Calculated properties

Within hybrid DFT (HSE06), painite (CaAl9ZrO15(BO3)) is found to have a calculated bandgap energy of 6.68 eV. Within DD-r2SCANH with spin-orbit coupling, ordoñezite (ZnSb2O6) is found to have a calculated bandgap energy of 3.83 eV. Experimentally, it has a band gap of 3.31 eV (single crystal, 295 K, UV-vis absorption edge). wurtzite CdSe was studied in r2SCAN+rVV10, where its calculated bandgap energy equals 1.09 eV. Measurements on it find a band gap of 1.7 eV (300 K). rhombohedral La6TcO12 (space group R-3) was studied in DFT (r2SCAN), where its calculated bandgap energy equals 0.33 eV. Within HSE06 with spin-orbit coupling, K2LiInAs2 (space group Cmce) is found to have a calculated bandgap energy of 1.27 eV. rhombohedral BaHf(BO3)2 (space group R-3c) was studied in hybrid DFT (HSE06), where its calculated bandgap energy equals 6.59 eV. Within hybrid DFT (HSE06), orthorhombic Zn2GaO2N (space group Cmc21) is found to have a calculated bandgap energy of 2.36 eV. Within hybrid DFT (HSE06), trigonal BiCuTe2 (space group P3m1) (remark: without spin-orbit coupling) is found to have a calculated bandgap energy of 1.04 eV.